{"formula": "trigonal PbHgSSe", "sg": "P3m1, trigonal", "xc": "GGA-PBEsol", "density ρ [g/cc]": 6.787, "nearest-neighbor distance averaged over all atoms [Å]": 2.654, "lattice parameter a [Å]": 4.346, "c-axis length [Å]": 7.760, "average distance from the Hg site to its 4 nearest neighbors [Å]": 2.638}
{"formula": "hexagonal ReSSe", "sg": "P6̄m2, hexagonal", "case": "cell parameters taken from WSSe", "xc": "r2SCAN+rVV10", "mean density of states in a window of roughly ±0.2 eV centred on EF [states/eV per atom]": 0.680, "DOS spin polarization near EF [%]": 31.15, "maximum site-projected spin moment [μB]": 0.740}
{"formula": "triclinic Ag₃VO₄", "sg": "P1̄, triclinic", "case": "+3% equibiaxial strain in (001), other strain components zero", "xc": "r²SCAN", "reciprocal of the direction-averaged inverse hole effective mass [mₑ]": 1.284, "strain energy [meV/atom]": 8.444, "mean in-plane stress σ∥ (positive = tensile) [GPa]": 2.947}
{"formula": "cubic CeO₂", "xc": "PET-OMat-S (machine-learned potential)", "aggregate compressional wave velocity VP [km s⁻¹]": 6.187, "polycrystalline transverse sound velocity [km s⁻¹]": 3.181, "θD from elastic constants [K]": 444.4, "measured": "longitudinal speed of sound 6.357 km/s (cubic fluorite, ceramic, ultrasonic time of flight in Paris-Edinburgh press), transverse speed of sound 3.39 km/s (cubic fluorite, ceramic, ultrasonic time of flight in Paris-Edinburgh press), Debye temperature 455 K (polycrystal, calorimetric, T^3 term of the heat capacity below 10 K)"}
{"formula": "rhombohedral Ca₄GaSb", "sg": "R3̄m, rhombohedral", "xc": "LAK", "remark": "doubtful: it includes the strain energy of another functional's geometry", "formation energy from the elements [eV per atom]": -0.58}
{"formula": "tetragonal CsRbPb₂I₆", "sg": "P4/mmm, tetragonal", "case": "at p = 1.5 GPa", "xc": "GGA-PBE", "calculated direct band gap [eV]": 1.018}
{"formula": "rock-salt CaS", "sg": "Fm3̄m, cubic", "case": "-1% [001] uniaxial strain", "xc": "GGA-PBE", "remark": "without LO-TO splitting", "highest-frequency Γ mode without LO–TO splitting [cm⁻¹]": 233, "measured": "unstrained CaS (Fm-3m): highest zone-centre phonon 232 cm⁻¹ (infrared spectroscopy)"}
{"formula": "monoclinic ordered TiSi₀.₅Ge₀.₅", "sg": "P2/m, monoclinic", "case": "ε_biax = +1.5% in the (001) plane", "xc": "r²SCAN", "mean density of states in a window of roughly ±0.2 eV centred on EF [states/eV per atom]": 0.500}